First-principles data

rhombohedral TaCuO₃ (R3̄c) | DFT (LDA) | CBM effective mass 0.55 m0
ScVZn2 (P4/mmm), +2.4% shear strain between [100] and [001] | DFT-PBEsol | electronic density of states near the Fermi level (within about 0.2 eV) 0.862 states/eV per atom | average Fermi velocity 2.025 10⁵ m/s | near-EF spin polarization -15.04 % | largest local spin magnetic moment μ_spin 1.346 μB | strain energy per atom 2.394 meV/atom | τ 2.028 GPa
trigonal AlGa₂As₂Sb (P3m1) | MACE-MPA-0 (machine-learned potential) | mean atomic volume 25.4 Å3/atom
Ti3N2O3 (Cmcm), at 6 GPa | MACE-MPA-0 (machine-learned potential) | mean atomic volume 11.3 Å3/atom
tetragonal tungsten triselenide (P4/nmm) | PET-MAD-S 1.6 (machine-learned potential) | bulk elastic modulus 30 GPa
monoclinic AlAgAs₂P₂ (C2) | MACE-MPA-0 (machine-learned potential) | lowest Γ-point phonon frequency excluding acoustic modes (imaginary reported as negative) 14.99 1/cm
trigonal hafnium ditelluride (P3̄m1), pressure: 6 GPa | LDA (VWN) | electronic density of states near the Fermi level (within about 0.2 eV) 0.340 states/eV per atom | average Fermi velocity 6.360 10⁵ m/s
SiO2 (P6222), -2.4% uniaxial strain along [1-100] | SevenNet-0 (machine-learned potential) | strain energy per atom 3.072 meV/atom | uniaxial stress σ (positive in tension) -2.869 GPa
rhombohedral ZnK₄P₂ (R3̄m), +4.5% isotropic strain within the (0001) plane | DFT-PBEsol (remark: without LO-TO splitting) | top zone-centre optical mode 413 1/cm [measured: unstrained ZnK4P2 (R-3m): highest zone-centre phonon 415 cm⁻¹ (powder, far-infrared absorption)]
trigonal HfWS₃Te (P3m1) | AM05 | electronic density of states near the Fermi level (within about 0.2 eV) 0.407 states/eV per atom
monoclinic ZnBe₃O₃Se (Pm), [100] axis strained uniaxially by +1.5% | DFT-PBEsol | mean atomic volume 10.9 Å3/atom
Mg3CdZn4O8 (Pm), -1.2% biaxial strain in the (001) plane | DFT (r2SCAN) | strain energy per atom 1.894 meV/atom | average of the two in-plane principal stresses (tension taken as positive) -2.084 GPa